r2SCAN-L run on tantalum germanide Ta5Ge3 in I4/mcm, No. 140 finished: formation energy from the elements = -0.33 eV per atom
BEEF-vdW run on cubic potassium manganese fluoride finished: formation energy from the elements = -2.80 eV per atom
PBE0 run on strontium copper oxychloride in I4/mmm, No. 139 finished: formation energy from the elements = -2.23 eV per atom
PBE0 run on defect chalcopyrite CdIn2Te4 in I-4 finished: formation energy from the elements = -0.53 eV per atom
r2SCAN+D4 run on BaNd2Ti3O10 in P21/m (remark: it relaxed far from the starting structure) finished: formation energy from the elements = -3.59 eV per atom
PBEsol run on C14 YOs2 in P63/mmc, No. 194 finished: formation energy from the elements = -0.27 eV per atom; vs measured: formation enthalpy -74.4 kJ/mol (powder, direct synthesis calorimetry at 1473 K)
HSE06 run on HoAu3 intermetallic in Pmmn, No. 59 finished: formation energy from the elements = -0.73 eV per atom
revPBE run on Cs2CrO4 in Pnma finished: formation energy from the elements = -1.96 eV per atom; vs measured: formation enthalpy -1429 kJ/mol (orthorhombic)